PET-MAD-S 1.6 (machine-learned potential) predicts that trigonal GaAlAsSb [P3m1, #156] has a C44 of 27.83 GPa, a Voigt-Reuss-Hill Poisson ratio ν_VRH of 0.260, an empirically predicted hardness HV of 5.131 GPa, a polycrystalline longitudinal sound velocity of 4.716 km/s, an aggregate shear-wave velocity VS of 2.686 km/s and a Debye temperature from elastic constants of 300.6 K.
PET-OMAD-S (machine-learned potential) predicts that hexagonal NbC [P-6m2, #187] has a C44 of 68.82 GPa.
PET-OMat-S (machine-learned potential) predicts that trigonal PdInSn2 [P-3m1, #164] has a C44 of 16.08 GPa, a Voigt-Reuss-Hill Poisson ratio ν_VRH of 0.392, a polycrystalline longitudinal sound velocity of 3.027 km/s, an aggregate shear-wave velocity VS of 1.276 km/s and a Debye temperature from elastic constants of 147.1 K.
MACE-MPA-0 (machine-learned potential) gives rhombohedral ZrTiO4 [R-3m, #166] a C44 of 166.7 GPa, a Voigt-Reuss-Hill Poisson ratio ν_VRH of 0.341, a polycrystalline longitudinal sound velocity of 8.050 km/s, an aggregate shear-wave velocity VS of 3.955 km/s and a Debye temperature from elastic constants of 605.2 K.
PET-MAD-S 1.6 (machine-learned potential) gives PbCd4S5 [I4/mmm] a C44 of 30.01 GPa, a Voigt-Reuss-Hill Poisson ratio ν_VRH of 0.296, a polycrystalline longitudinal sound velocity of 4.246 km/s, an aggregate shear-wave velocity VS of 2.284 km/s and a Debye temperature from elastic constants of 272.8 K.
rSCAN gives Pt a C44 of 55.30 GPa. Measurements on Pt (Fm-3m) find a C44 of 77 GPa (extrapolated to 0 K).
CHGNet 0.3.0 (machine-learned potential) gives β-Si3N4 [P6_3/m, #176] a C44 of 82.88 GPa, a Voigt-Reuss-Hill Poisson ratio ν_VRH of 0.292, an empirically predicted hardness HV of 13.97 GPa, a polycrystalline longitudinal sound velocity of 10.04 km/s, an aggregate shear-wave velocity VS of 5.442 km/s and a Debye temperature from elastic constants of 821.8 K. Experimentally, it has a C44 of 124 GPa (β, whiskers), a Poisson's ratio of 0.26 (β, ceramic, hot-pressed, MgO additive, minor oxynitride and WC inclusions), a microindentation hardness of 17 GPa (β) and a longitudinal speed of sound of 10600 m/s (β, ceramic, sintered, acicular grains in fine-grained matrix). Experimentally, Si3N4 (phase not stated) has a transverse speed of sound of 6204 m/s, or 6.204 km/s (ceramic) and a Debye temperature of 1150 K.
MACE-MPA-0 (machine-learned potential) predicts that Ta2Al3C4 [P63/mmc] has a C44 of 125.5 GPa, a Voigt-Reuss-Hill Poisson ratio ν_VRH of 0.274, a polycrystalline longitudinal sound velocity of 7.082 km/s, an aggregate shear-wave velocity VS of 3.949 km/s and a Debye temperature from elastic constants of 584.0 K.
PET-OMat-S (machine-learned potential) gives tetragonal MnCoPt3Ni3 [P-4m2, #115] a C44 of 104.8 GPa, a Voigt-Reuss-Hill Poisson ratio ν_VRH of 0.300, a polycrystalline longitudinal sound velocity of 4.563 km/s, an aggregate shear-wave velocity VS of 2.439 km/s and a Debye temperature from elastic constants of 344.1 K.
PET-MAD-S 1.6 (machine-learned potential) gives InBSb2 [P-4m2] a C44 of 41.07 GPa, a Voigt-Reuss-Hill Poisson ratio ν_VRH of 0.288, an empirically predicted hardness HV of 4.597 GPa, a polycrystalline longitudinal sound velocity of 4.129 km/s, an aggregate shear-wave velocity VS of 2.253 km/s and a Debye temperature from elastic constants of 254.0 K.
PET-OMAD-S (machine-learned potential) gives TaNbC2 [P-6m2] a C44 of 127.0 GPa.
DFT (PBE) predicts that cubic LuH2 [Fm-3m, #225] (on the lattice of LaH2) has a C44 of 21.29 GPa, a Voigt-Reuss-Hill Poisson ratio ν_VRH of -0.046, a polycrystalline longitudinal sound velocity of 2.647 km/s, an aggregate shear-wave velocity VS of 1.913 km/s and a Debye temperature from elastic constants of 249.0 K.